First-principles data

| Formula | Space group | System | Method | Volume [Å³/atom] | expt. |
|---|---|---|---|---|---|
| Zn₃RbCs₂H₉ | #166 | - | r²SCAN+rVV10 | 14.0 | - |
| zinc-blende ZnS | F-43m | -2% biaxial strain in the (110) plane | PET-MAD-S 1.6 (machine-learned potential) | 19.1 | unstrained ZnS (F-43m): volume = 19.78 Å³/atom (diffraction) |
| CsPbTlCl6 | P312 | - | MACE-MPA-0 (machine-learned potential) | 41.2 | - |
| CoHf₄Si | #97 | - | GAM | 18.0 | - |
| Al₆GaP₃As₄ | #12 | - | r²SCAN | 17.4 | - |
| TaGaSe₄ | #13 | - | r²SCAN | 25.4 | - |
| Ga₂MgSeSTe₂ | #1 | - | r²SCAN+SOC | 28.2 | - |
| TaCs₃S₂Po₂ | #42 | - | r²SCAN | 45.9 | - |
| wurtzite beryllium telluride | - | at a pressure of 1 GPa | r²SCAN | 22.3 | - |
| BeZn3S4 | P-43m | -0.8% uniaxial strain along [001] | r²SCAN | 18.1 | - |
| Hf3N4 | C2/m | - | vdW-DF2 | 13.9 | Hf3N4 (I-43d): volume = 10.75 Å³/atom (diffraction) |
| Ga3AlP2Sb2 | R3m | - | r²SCAN | 24.6 | - |
| Nb2FePtSn2 | I-42d | - | r²SCAN+rVV10 | 18.7 | - |
| LaTlOSe2 | Aem2 | - | TM | 23.3 | - |
| In₂O₃ (indium(III) oxide) | #12 | [100] axis strained uniaxially by -1.5% | PBEsol | 12.2 | unstrained In2O3 (R-3c): volume = 12.61 Å³/atom (diffraction) |
| TlIn₂RbSe₄ | #187 | (101̄0) plane strained biaxially by +1% | r²SCAN | 28.3 | - |
| SnTiO₄ | #119 | (001) plane strained biaxially by +3% | PBEsol | 13.0 | - |
| Cu₂Nb | #191 | - | r²SCAN | 13.5 | - |
| Pd3Cu | Pm-3m | - | HSE06 | 14.2 | - |
| RbI₂ | #12 | - | vdW-DF2 | 52.0 | - |
| Ga₃In₂P₂As₃ | #44 | (001) plane strained biaxially by +2% | r²SCAN | 24.4 | - |
| InPtTi | #194 | - | PBEsol | 17.0 | - |
| L12 PbPt₃ | #221 | - | PBEsol | 16.8 | volume = 16.71 Å³/atom (diffraction) |
| CuRuLa₄ | #65 | - | PBEsol | 31.8 | - |